Formula & Symmetry & System & Functional & Remark & Result & measured \\
\hline
C6 Ta3 Ti1 V2 & P3m1 & neutral Ta monovacancy (v_Ta) (site 3 of 3), calculated in a cell of 48 atoms & BLYP & - & density of states within about 0.4 eV of the Fermi level 0.365 states/eV per atom & - \\
Al6 Ir5 & C2/m & Al-site Zn (ZnAl) (12-fold site), 1 out of 18 & DFT-r2SCAN & - & density of states within about 0.4 eV of the Fermi level 0.232 states/eV per atom & - \\
zinc germanium phosphide (ZnGeP2) & C2 & - & DFT-HSE06 & - & bulk modulus 84 GPa & ZnGeP2 (I-42d): bulk modulus 79 GPa (energy-dispersive x-ray diffraction in a diamond anvil cell) \\
Bi1 Ga1 Zn1 & F-43m & (110)-oriented surface, slab thickness = 18.6 Å & DFT-r2SCAN & - & electron affinity 4.10 eV & - \\
Nb1 Pt3 Rh1 & Cmcm & (001)-oriented surface, slab thickness = 3.9 Å & DFT-r2SCAN & - & density of states within about 0.2 eV of the Fermi level 0.863 states/eV per atom & - \\
Al1 Mg1 O6 Sb1 Zn1 & R3 & - & DFT-HSE06 & - & energy of formation -2.19 eV/atom & - \\
C3 Nb1 W2 & P-6m2 & C-site S (SC) (next to 6 W), 1 out of 12 & DFT-PBEsol & - & density of states within about 0.4 eV of the Fermi level 0.317 states/eV per atom & - \\
L12 CrPt3 & Pm-3m & Bi substituting for Pt, 1 in 24 & HISS & - & density of states within about 0.4 eV of the Fermi level 0.384 states/eV per atom; spin polarisation near the Fermi level 3.82 %; largest spin moment on one atom 3.484 μB & - \\
CrNi7 & P-6m2 & Pd substituting for Ni (site 3 of 3), 1 in 21 & DFT-PBEsol & - & density of states within about 0.4 eV of the Fermi level 1.775 states/eV per atom; spin polarisation near the Fermi level 3.46 %; largest spin moment on one atom 1.240 μB & - \\
Co1 Fe1 Ni2 & P-3m1 & (10-10)-oriented surface, slab thickness = 6.4 Å & HISS & doubtful: it includes the strain energy of another functional's geometry & surface energy 0.94 J/m2 & - \\
Ge4 Sn3 & Cm & neutral Ge-on-Sn antisite (GeSn) (site 1 of 6), calculated in a cell of 42 atoms & DFT-PBEsol & - & density of states within about 0.4 eV of the Fermi level 0.113 states/eV per atom & - \\
Al2 In1 Ti3 & P4/mmm & (110)-oriented surface, slab thickness = 8.1 Å & DFT-r2SCAN & - & mean distance to the nearest neighbour 2.800 Å; distance between the film's outermost nuclei 6.609 Å; shortest distance between two atoms 2.739 Å & - \\
Au2 Ga1 La1 Sn1 & P4/nmm & (100)-oriented surface, slab thickness = 6.8 Å & DFT-r2SCAN & - & work function 3.97 eV & - \\
Ca3 Pt4 Y1 & I4/mmm & neutral Y-on-Ca antisite (YCa) (8-fold site), calculated in a cell of 32 atoms & DFT-PBEsol & doubtful & density of states within about 0.4 eV of the Fermi level 0.326 states/eV per atom & - \\
CaLa5S8 & I-4 & Zr substituting for La (site 1 of 2), 1 in 10 & PET-OMat-S (machine-learned potential) & - & substitution energy 2.20 eV & - \\
Pb1 Te2 Zn1 & P3m1 & nanosheet, 1 monolayer & DFT-r2SCAN & doubtful & ionization energy 5.77 eV & - \\